MoN in Pnma; r²SCAN; volume per atom 10.1 Å^3/atom [experiment: MoN (P63mc): volume 10.01 Å³/atom (diffraction)]
In3Al2N4Sb in R3m, at 1.5 GPa; rSCAN; calculated energy band gap 0.00 eV
alpha-Li3Sb; GGA-PBEsol; calculated smallest direct gap 1.837 eV [experiment: Li3Sb (Fm-3m): smallest direct gap 3.1 eV (film, optical)]
V6NiPd in Pm-3; OFR2; ΔEf -0.15 eV/atom
SnZn2SeS2 in C2/m; r²SCAN; ΔEf -0.47 eV/atom
K4Co7O16 in P21; r²SCAN; GH 31.65 GPa; Hill Young's modulus EH 83.83 GPa; highest spin moment of any atom 2.719 Bohr magnetons; Poisson's ratio (Voigt–Reuss–Hill average) 0.324; aggregate compressional wave velocity VP 5.441 km s⁻¹; transverse sound velocity vt of the polycrystalline aggregate 2.775 km s⁻¹
CdZn5SiO8 in Immm; r²SCAN; optical absorption threshold at 10 per micron 3.793 eV; R at 589 nm 12.48 %; refractive index at 589 nm 2.092; extinction coefficient κ (λ = 589 nm) 0.005; refractive index at 193 nm 1.965; extinction coefficient κ (λ = 193 nm) 0.672
AgPO3 in R-3; GGA-PBEsol; elastic stiffness coefficient c33 186.6 GPa; elastic stiffness coefficient c44 18.17 GPa; Poisson's ratio (Voigt–Reuss–Hill average) 0.339
Pt2Co7Y3 in R-3m; HSE; volume per atom 16.6 Å^3/atom
MoSeTe in P63mc; rev-vdW-DF2; ΔEf -0.45 eV/atom
HgSn2Pb2S5 in Cm, under biaxial strain of +0.5% in the (001) plane; r²SCAN; volume per atom 26.0 Å^3/atom
InAs in P-6m2; HSE; volume per atom 22.2 Å^3/atom [experiment: InAs (F-43m): volume 27.79 Å³/atom (diffraction)]
C7H3IN4 in P21, at 1.5 GPa; r2SCAN+D3(BJ); hole effective mass (harmonic mean over directions) 1.552 mₑ
AlZnV4C2 in P-6m2, ε_[1-100] = +3%, uniaxial; CHGNet 0.3.0 (machine-learned potential); volume per atom 12.2 Å^3/atom
Co4Sc5Sb in P4/mmm; BLYP+SOC; near-Fermi-level density of states (DOS, window half-width ≈ 0.2 eV) 0.496 states/eV per atom; highest spin moment of any atom 0.392 Bohr magnetons; largest magnitude of the atomic orbital moment μL 0.022 Bohr magnetons
ZnPt2Fe in P4/mmm, under biaxial strain of +2.4% in the (001) plane; SOGGA; volume per atom 13.8 Å^3/atom
Fe3CrTa4 in I4/mmm, I4/mmm ordered phase, 42% dissimilar pairs; MACE-MPA-0 (machine-learned potential); volume per atom 14.4 Å^3/atom
Cd5Mg3S7Te in Cm; HSE; mean distance between the magnesium site and the 4 closest atoms 2.491 angstrom
MnPd5 in Amm2; PBEsol+DMFT; largest persistent d-electron local moment in the paramagnet 4.133 Bohr magnetons; largest instantaneous d-electron local moment 4.207 Bohr magnetons
Cu3Ni4 in I4/mmm, under biaxial strain of +0.75% in the (001) plane; PBEsol+DMFT; largest persistent d-electron local moment in the paramagnet 0.290 Bohr magnetons; largest instantaneous d-electron local moment 1.014 Bohr magnetons; QP mass enhancement 2.125
Sn2ZnNiU2 in P-6m2, under biaxial strain of +3% in the (0001) plane; GGA-PBEsol; magnetization M 0.89 Bohr magnetons per atom
Y2Ni3MnGe4 in P-4m2, -1.6% biaxial strain in the (001) plane; GGA-PBEsol; magnetization M 0.22 Bohr magnetons per atom
Ti2NbTe6 in C2/m; HSE (remark: doubtful: it includes the strain energy of another functional's geometry); ΔEf -0.70 eV/atom
PbSi2Ge3 in C222; LAK (remark: doubtful: it includes the strain energy of another functional's geometry); energy difference ΔE with respect to the C2221 ordered configuration 20.27 meV/atom
CoIrScGe in F-43m, keeping the ScIrCoSn lattice; PBEsol+DMFT; largest persistent d-electron local moment in the paramagnet 1.045 Bohr magnetons; largest instantaneous d-electron local moment 1.627 Bohr magnetons; QP mass enhancement 3.517
Bi3AgO6 in P2/m; PBEsol+U; calculated energy band gap 0.69 eV
C20H18 in C2, under biaxial strain of +3.6% in the (001) plane; r2SCAN+D3(BJ) (remark: doubtful); electron effective mass m* 3.81 mₑ
Zn2SO4 in P2/c; rev-vdW-DF2; ΔEf -1.29 eV/atom
TlAlPAs in I41md; PBEsol+D3; R at 589 nm 57.56 %; refractive index at 589 nm 3.673; extinction coefficient κ (λ = 589 nm) 3.575; refractive index at 193 nm 1.043; extinction coefficient κ (λ = 193 nm) 2.548
Mn2TiSc in P4/mmm; PET-OMat-S (machine-learned potential); wavenumber of the lowest-lying optical phonon at the Brillouin zone centre (negative if imaginary) 149.2 cm^-1
Fe3ZnS4 in P-43m; GGA-PBEsol (remark: not the ground state; doubtful); ΔEf -0.22 eV/atom
antiperovskite Sc3InN in Pm-3m, at 4.5 GPa; WC; volume per atom 16.6 Å^3/atom [experiment: Sc3InN (Pm-3m) at ambient pressure: volume 17.60 Å³/atom (diffraction)]